DFT results

formula & symmetry & case & method & remark & result & expt. \\
\hline
Ge$_{5}$Si & C2, #5 & neutral silicon vacancy, 48-atom cell & HSE06 & - & theoretical widest band gap in the vicinity of the Fermi level 0.380 eV; theoretical energy of the lowest unoccupied state relative to the highest occupied state 0.380 eV & - \\
HfZrS2Se2 & P21/m & - & r2SCANh & - & theoretical widest band gap in the vicinity of the Fermi level 1.466 eV; theoretical energy of the lowest unoccupied state relative to the highest occupied state 1.466 eV & - \\
FePO$_{4}$ & C222$_{1}$, #20 & aluminum incorporated on the iron sublattice, 1 in 4 & DD-RSH-CAM & not the ground state & theoretical widest band gap in the vicinity of the Fermi level 7.869 eV; theoretical energy of the lowest unoccupied state relative to the highest occupied state 7.869 eV; total spin moment m$_{s}$ of the cell 15 Bohr magnetons; highest spin magnetic moment among all atomic sites 4.317 Bohr magnetons & - \\
KBS2 & R-3c & Cs substituting for K, 1 in 6 & PBEsol & - & theoretical widest band gap in the vicinity of the Fermi level 2.586 eV; theoretical energy of the lowest unoccupied state relative to the highest occupied state 2.586 eV & - \\
Sn$_{3}$ZnMgO$_{8}$ & Cm, #8 & neutral tin interstitial, 26-atom cell & PBE0 & - & theoretical widest band gap in the vicinity of the Fermi level 2.761 eV; theoretical energy of the lowest unoccupied state relative to the highest occupied state 2.761 eV & - \\
MnBr2 & P63mc & neutral Mn vacancy, 24-atom cell & r2SCAN50 & - & theoretical widest band gap in the vicinity of the Fermi level 4.676 eV; theoretical energy of the lowest unoccupied state relative to the highest occupied state 0.000 eV; total spin moment m$_{s}$ of the cell 33 Bohr magnetons; highest spin magnetic moment among all atomic sites 4.656 Bohr magnetons & MnBr2 (P-3m1): band gap 5.1 eV (film, 2 layers, 1.7 K, scanning tunnelling spectroscopy) \\
CdAg$_{2}$GeTe$_{4}$ & I$\bar{4}$2m, #121 & gallium incorporated on the germanium sublattice, 1 in 4 & HSE06 & doubtful & theoretical widest band gap in the vicinity of the Fermi level 0.560 eV & - \\
RbH$_{2}$SeI & Pmma, #51 & bromine incorporated on the iodine sublattice, 1 in 8 & DD-r2SCANH & - & theoretical widest band gap in the vicinity of the Fermi level 6.143 eV; theoretical energy of the lowest unoccupied state relative to the highest occupied state 6.143 eV & - \\
VBaS$_{2}$O$_{8}$ & R$\bar{3}$, #148 & chromium incorporated on the vanadium sublattice, 1 in 4 & DD-RSH-CAM & doubtful & theoretical widest band gap in the vicinity of the Fermi level 7.428 eV & - \\
Zn4P6N12S & I-43m & Sn substituting for P, 1 in 12 & RS-DDH & - & theoretical widest band gap in the vicinity of the Fermi level 5.135 eV; theoretical energy of the lowest unoccupied state relative to the highest occupied state 0.000 eV; total spin moment m$_{s}$ of the cell 1 Bohr magnetons; highest spin magnetic moment among all atomic sites 0.087 Bohr magnetons & - \\
Cd$_{4}$MgSeTe$_{4}$ & Cm, #8 & - & HSE06@PBE & - & theoretical widest band gap in the vicinity of the Fermi level 1.644 eV; theoretical energy of the lowest unoccupied state relative to the highest occupied state 1.644 eV & - \\
orthorhombic PbBaO$_{3}$ & - & phosphorus incorporated on the oxygen sublattice (5-fold site), 1 in 18 & r2SCAN+rVV10 & - & theoretical widest band gap in the vicinity of the Fermi level 0.346 eV; theoretical energy of the lowest unoccupied state relative to the highest occupied state 0.346 eV & - \\
RuScSr$_{2}$O$_{6}$ & C2/m, #12 & neutral oxygen interstitial, 30-atom cell & B3LYP & not the ground state & theoretical widest band gap in the vicinity of the Fermi level 2.098 eV; theoretical energy of the lowest unoccupied state relative to the highest occupied state 2.098 eV; total spin moment m$_{s}$ of the cell 9 Bohr magnetons; highest spin magnetic moment among all atomic sites 1.773 Bohr magnetons & - \\
SnBiSbTe4 & - & sheet & HSE06 & - & theoretical widest band gap in the vicinity of the Fermi level 0.962 eV; theoretical energy of the lowest unoccupied state relative to the highest occupied state 0.962 eV & - \\
ZnCd$_{6}$S$_{2}$Se$_{5}$ & R3m, #160 & - & PBEsol & - & theoretical widest band gap in the vicinity of the Fermi level 0.562 eV; theoretical energy of the lowest unoccupied state relative to the highest occupied state 0.562 eV & - \\
HgZn3S3Se & P3m1 & - & Hartree-Fock & - & theoretical widest band gap in the vicinity of the Fermi level 7.444 eV; theoretical energy of the lowest unoccupied state relative to the highest occupied state 7.444 eV & - \\
BaMgSiS4 & P21/m & - & HSE06 & - & theoretical widest band gap in the vicinity of the Fermi level 3.550 eV; theoretical energy of the lowest unoccupied state relative to the highest occupied state 3.550 eV & - \\
Al$_{3}$Sc$_{3}$N$_{2}$O$_{6}$ & C2/m, #12 & neutral scandium vacancy (6-fold site), 28-atom cell & GW (G₀W₀@r2SCAN) & - & theoretical widest band gap in the vicinity of the Fermi level 1.638 eV; theoretical energy of the lowest unoccupied state relative to the highest occupied state 1.495 eV & - \\
VAg$_{2}$AsO$_{6}$ & P$\bar{1}$, #2 & titanium incorporated on the arsenic sublattice, 1 in 4 & r2SCAN+D3(BJ)-ATM & doubtful: the cells may be in different spin or electronic states, so their differences needn't come from the stated change & theoretical widest band gap in the vicinity of the Fermi level 1.672 eV; theoretical energy of the lowest unoccupied state relative to the highest occupied state 0.000 eV & - \\
La3AgSnS7 & P63 & - & HSE06 & - & theoretical widest band gap in the vicinity of the Fermi level 2.966 eV; theoretical energy of the lowest unoccupied state relative to the highest occupied state 2.966 eV & - \\
ScIn7N8 & C2/m & neutral Sc-on-In antisite (site 3 of 4), 32-atom cell & HISS & - & theoretical widest band gap in the vicinity of the Fermi level 2.129 eV; theoretical energy of the lowest unoccupied state relative to the highest occupied state 2.129 eV & - \\
Cd$_{3}$B$_{2}$O$_{6}$ & P$\bar{1}$, #2 & neutral oxygen vacancy (site 3 of 6), 44-atom cell & DD-r2SCANH & - & theoretical widest band gap in the vicinity of the Fermi level 3.526 eV; theoretical energy of the lowest unoccupied state relative to the highest occupied state 3.526 eV & - \\
Al$_{2}$B$_{5}$N$_{7}$ & C2, #5 & phosphorus incorporated on the nitrogen sublattice (site 1 of 4), 7.14% P & DD-r2SCANH & - & theoretical widest band gap in the vicinity of the Fermi level 4.863 eV; theoretical energy of the lowest unoccupied state relative to the highest occupied state 4.863 eV & - \\
ZrAgScSe$_{4}$ & Imma, #74 & lutetium incorporated on the scandium sublattice, 1 in 4 & DD-RSH-CAM & - & theoretical widest band gap in the vicinity of the Fermi level 1.200 eV; theoretical energy of the lowest unoccupied state relative to the highest occupied state 1.200 eV & - \\
Cu3PS4 & Pmn21 & Sb substituting for S (site 2 of 3), 3.12% Sb & GW (G₀W₀@r2SCAN) & - & theoretical widest band gap in the vicinity of the Fermi level 0.688 eV & - \\
Nb2Co2GaBi & I-42d & - & HISS & - & theoretical widest band gap in the vicinity of the Fermi level 1.400 eV; theoretical energy of the lowest unoccupied state relative to the highest occupied state 1.400 eV & - \\
Ni$_{2}$K$_{3}$F$_{7}$ & I4/mmm, #139 & strontium incorporated on the potassium sublattice (9-fold site), 1 in 6 & DD-r2SCANH & not the ground state & theoretical widest band gap in the vicinity of the Fermi level 6.257 eV; theoretical energy of the lowest unoccupied state relative to the highest occupied state 0.000 eV; total spin moment m$_{s}$ of the cell 7 Bohr magnetons; highest spin magnetic moment among all atomic sites 1.753 Bohr magnetons & - \\
AlGa$_{6}$P$_{3}$As$_{4}$ & Imm2, #44 & neutral gallium vacancy (site 6 of 6), 28-atom cell & PBEsol & - & theoretical widest band gap in the vicinity of the Fermi level 0.850 eV; theoretical energy of the lowest unoccupied state relative to the highest occupied state 0.000 eV & - \\
SnIn$_{2}$SrO$_{6}$ & R3, #146 & calcium incorporated on the strontium sublattice, 1 in 4 & B1WC & - & theoretical widest band gap in the vicinity of the Fermi level 2.835 eV; theoretical energy of the lowest unoccupied state relative to the highest occupied state 2.835 eV & - \\
Sn$_{3}$O$_{4}$ & P2$_{1}$/c, #14 & - & HSE06 & - & theoretical widest band gap in the vicinity of the Fermi level 2.773 eV; theoretical energy of the lowest unoccupied state relative to the highest occupied state 2.773 eV & Sn3O4 (P21/c): band gap 2.46 eV (powder, nanostructure, UV-vis diffuse reflectance) \\
ScGa2Al3N6 & P3m1 & S substituting for N (site 4 of 6), 1 in 18 & r2SCAN & - & theoretical widest band gap in the vicinity of the Fermi level 2.095 eV; theoretical energy of the lowest unoccupied state relative to the highest occupied state 0.137 eV & - \\
ScLa$_{3}$O$_{6}$ & Amm2, #38 & fluorine incorporated on the oxygen sublattice (next to 2 Sc), 1 in 18 & r2SCAN+D3(BJ)-ATM & - & theoretical widest band gap in the vicinity of the Fermi level 3.843 eV; theoretical energy of the lowest unoccupied state relative to the highest occupied state 0.115 eV & - \\